At the TM level, Cr$_4$Al$_{11}$ (P$\bar{1}$) shows a theoretical band gap of 0.0 eV.
At the GW (G0W0 from HSE06) level, Al$_2$Ge$_2$O$_7$ (C2/m) (external pressure of 9 GPa) shows a theoretical band gap of 7.6 eV.
According to r²SCAN, UAuAs$_2$ (P4/nmm) has a theoretical band gap of 0.0 eV.
According to r2SCAN+rVV10, Rb$_2$MnBr$_4$ (I4/mmm) (remark: not the ground state) has a theoretical band gap of 2.0 eV.
At the HSE level, SrMgS$_2$ (Pmmn) shows a theoretical band gap of 3.4 eV.
According to r²SCAN, L12 TiRh$_3$ (under +3.6% shear between [110] and [001]) has a theoretical band gap of 0.0 eV. In experiments on unstrained TiRh3 (Pm-3m), the band gap is 0 eV (a metal, no gap).
At the GGA-PBEsol level, MgCdZn$_2$S$_4$ (I$\bar{4}$2m) ((001) biaxial strain, ε$_∥$ = +2.25%, ε$_⊥$ = 0) shows a theoretical band gap of 1.8 eV.
According to PBEsol+DMFT, CoAuAl (F$\bar{4}$3m) (remark: not the ground state) has a theoretical band gap of 0.0 eV.
At the revTPSS level, Na$_3$Ag$_3$As$_2$ (R$\bar{3}$m) shows a theoretical band gap of 0.3 eV.
According to HSE, RhPdO$_2$ (R$\bar{3}$m) has a theoretical band gap of 0.0 eV. In experiments on it, the band gap is 0 eV (metallic, no gap).
At the GGA-PBEsol level, MgTl$_2$CdF$_6$ (P4/mmm) shows a theoretical band gap of 3.3 eV.
According to LDA+SOC, Pd2 Si2 U1 (I4/mmm, No. 139) (ε_biax = +2.4% in the (001) plane) has a theoretical band gap of 0.0 eV. In experiments on unstrained Pd2 Si2 U1 (ThCr2Si2 type, I4/mmm), the band gap is 0 eV (a metal, no gap).
At the sX-LDA level, a sheet of Ge2Bi2Se5 (+1% biaxial strain in its plane) (remark: doubtful: the cell may not be fully relaxed) shows a theoretical band gap of 0.8 eV.
At the GW (G0W0 from PBEsol) level, InYAl2N4 (P3m1) (+3% biaxial strain in the (0001) plane, other dimensions held) shows a theoretical band gap of 2.0 eV.
At the GGA-PBEsol level, Ga$_4$Al$_3$As$_7$ (R3) shows a theoretical band gap of 1.1 eV.
According to r2SCAN+rVV10, AgPbOBr (P4/nmm) has a theoretical band gap of 0.7 eV.